{"formula": "In₃GaAs₄", "sg": "P3m1", "experiment": "In0.75Ga0.25As (alloy, F-43m): band gap = 0.57 eV (12 K, band-to-band photoluminescence peak)", "xc": "HSE", "calculated smallest direct gap [eV]": 0.347}
{"formula": "InAlS₃", "sg": "R3m", "case": "(0001) biaxial strain, ε = +2.25%", "xc": "HSE06+D3(BJ)", "calculated smallest direct gap [eV]": 2.701}
{"formula": "GaAl₂N₃", "sg": "I-4m2", "experiment": "GaAl2N3 (alloy, P63mc): band gap = 4.87 eV (film, optical transmittance and reflectance)", "xc": "mTASK", "calculated smallest direct gap [eV]": 4.592}
{"formula": "LiVO₂", "sg": "P6₃/mmc", "xc": "WC", "calculated smallest direct gap [eV]": 1.268}
{"formula": "ZnSiN₂ (zinc silicon nitride)", "sg": "R-3m", "case": "uniaxial [0001] strain of +2.4%", "xc": "GGA-PBEsol", "calculated smallest direct gap [eV]": 2.768}
{"formula": "CsRb2InBr3Cl", "sg": "Pm", "case": "-0.8% biaxial strain in the (001) plane", "xc": "sX-LDA", "calculated smallest direct gap [eV]": 3.725}
{"formula": "ScAlN2", "sg": "P3m1", "case": "-2.25% uniaxial strain along [11-20], other dimensions held", "xc": "GW (G0W0@r2SCAN)", "calculated smallest direct gap [eV]": 4.658}
{"formula": "In₄S₄TeSe", "sg": "Imm2", "case": "+3% [010]/[001] shear strain", "xc": "HSE", "calculated smallest direct gap [eV]": 2.464}
{"formula": "MgSnN₂ (magnesium tin nitride)", "sg": "I-42d", "case": "ε = +2% along [100], all other strain components zero", "experiment": "unstrained MgSnN2 (alloy, Fm-3m): band gap = 2.3 eV", "xc": "r²SCAN", "calculated smallest direct gap [eV]": 1.411}
{"formula": "Ba₄Zn₃HgAs₄", "sg": "P1", "xc": "GGA-PBEsol", "calculated smallest direct gap [eV]": 0.715}
{"formula": "ZnSiO3", "sg": "Amm2", "case": "on the lattice of ZnGeO3", "xc": "revTPSS", "calculated smallest direct gap [eV]": 2.696}
{"formula": "HfSi3C4", "sg": "Amm2", "case": "on the lattice of TiSi3C4", "xc": "HSE", "calculated smallest direct gap [eV]": 2.563}